{"formula": "Ba3In2As3P", "sg": "C2", "case": "at 2 GPa", "xc": "HSE06", "calculated lowest direct band-gap energy E_dir [eV]": 1.553}
{"formula": "r-BN", "sg": "R3m", "case": "+3% uniaxial strain along [11-20]", "xc": "rev-vdW-DF2", "calculated lowest direct band-gap energy E_dir [eV]": 4.552, "experiment": "BN (hexagonal (layered), P63/mmc): smallest direct gap 6.42 eV (film, 300 K, photocurrent excitation spectroscopy)"}
{"formula": "monoclinic Ag2B2SeTe3", "sg": "C2, No. 5", "xc": "HSE06", "calculated lowest direct band-gap energy E_dir [eV]": 1.817, "harmonic mean of the directional hole effective masses [m0]": 0.237}
{"formula": "Ba3OSe2", "sg": "P-3m1", "xc": "OFR2", "calculated lowest direct band-gap energy E_dir [eV]": 2.095}
{"formula": "rhombohedral BaV2As2O11", "sg": "R-3m, No. 166", "xc": "DD-PBE0", "calculated lowest direct band-gap energy E_dir [eV]": 1.803}
{"formula": "NaCd2AlSe3S", "sg": "Cm", "xc": "r2SCANh", "calculated lowest direct band-gap energy E_dir [eV]": 2.582}
{"formula": "BaYTe2F", "sg": "P4/mmm", "xc": "PBEsol0", "calculated lowest direct band-gap energy E_dir [eV]": 2.106}
{"formula": "trigonal GaBP2", "sg": "P3m1, No. 156", "case": "+1% uniaxial strain along [1-100]", "xc": "M06-SX", "calculated lowest direct band-gap energy E_dir [eV]": 1.800}
{"formula": "rhombohedral ordered In0.5Al0.5N", "sg": "R-3m, No. 166", "case": "-0.8% biaxial strain in the (11-20) plane", "xc": "mTASK", "calculated lowest direct band-gap energy E_dir [eV]": 3.566, "experiment": "In0.5Al0.5N (alloy, wurtzite, P63mc): optical gap 2.56 eV (film, sputtered on sapphire, degenerate n-type 10^20-10^21 cm-3, Burstein-Moss shifted)"}
{"formula": "orthorhombic Cu3TaS2Te2", "sg": "Cmm2, No. 35", "case": "+3% uniaxial strain along [010], other dimensions held", "xc": "HISS+SOC", "calculated lowest direct band-gap energy E_dir [eV]": 2.763}
{"formula": "monoclinic PtS2Cl2", "sg": "C2/m, No. 12", "xc": "LDA (VWN)", "calculated lowest direct band-gap energy E_dir [eV]": 0.731}
{"formula": "InGa2As3", "sg": "C2221", "xc": "r2SCAN+rVV10", "calculated lowest direct band-gap energy E_dir [eV]": 0.535}
{"formula": "trigonal TiPtS3Se", "sg": "P3m1, No. 156", "case": "+1.6% biaxial strain in the (0001) plane, other dimensions held", "xc": "SCAN", "remark": "doubtful: the gap is so narrow that the bands may be crossed or inverted", "calculated lowest direct band-gap energy E_dir [eV]": 0.174}
{"formula": "orthorhombic La2Br4ICl", "sg": "Amm2, No. 38", "case": "+1.2% shear strain between [010] and [100]", "xc": "HSE06", "calculated lowest direct band-gap energy E_dir [eV]": 3.424}
{"formula": "cubic BaSrAgBi", "sg": "F-43m, No. 216", "case": "at 4 GPa", "xc": "HSE06", "calculated lowest direct band-gap energy E_dir [eV]": 0.748}
{"formula": "rhombohedral TiSiC2", "sg": "R3m, No. 160", "case": "+2% biaxial strain in the (0001) plane", "xc": "SCAN+rVV10", "calculated lowest direct band-gap energy E_dir [eV]": 1.390}
{"formula": "monoclinic InGaSe2Te", "sg": "Cm, No. 8", "case": "-0.75% biaxial strain in the (001) plane", "xc": "HSE06+D3(BJ)", "remark": "doubtful: the run may have ended in a false, metastable or unconverged electronic or spin state", "calculated lowest direct band-gap energy E_dir [eV]": 0.235}
{"formula": "orthorhombic CsRbSbF5", "sg": "Amm2, No. 38", "case": "+0.8% biaxial strain in the (100) plane", "xc": "HSE06", "calculated lowest direct band-gap energy E_dir [eV]": 6.169}
{"formula": "Cs4ZnSb2", "sg": "R-3m", "case": "on the lattice of Fr4ZnSb2", "xc": "B1WC", "calculated lowest direct band-gap energy E_dir [eV]": 1.866}
{"formula": "orthorhombic Ba3SiO", "sg": "Imma, No. 74", "xc": "r2SCAN+rVV10", "calculated lowest direct band-gap energy E_dir [eV]": 0.170}
{"formula": "MgHg2TeSSe", "sg": "P21", "xc": "PBEsol", "calculated lowest direct band-gap energy E_dir [eV]": 0.335}
{"formula": "rhombohedral CdAlAsSe", "sg": "R3m, No. 160", "case": "-1% biaxial strain in the (0001) plane", "xc": "PBEsol", "calculated lowest direct band-gap energy E_dir [eV]": 0.990}
{"formula": "hexagonal BaAl2O4", "sg": "P6322, No. 182", "case": "+3% uniaxial strain along [0001], other dimensions held", "xc": "r²SCAN", "calculated lowest direct band-gap energy E_dir [eV]": 4.619, "experiment": "BaAl2O4 (P63): optical gap 6.5 eV (roughly, at 10 K, by ultraviolet excitation spectroscopy, on a powder)"}
{"formula": "trigonal SrSnSeO6", "sg": "P312, No. 149", "case": "on the lattice of SrSnTeO6", "xc": "vdW-DF2", "calculated lowest direct band-gap energy E_dir [eV]": 1.199}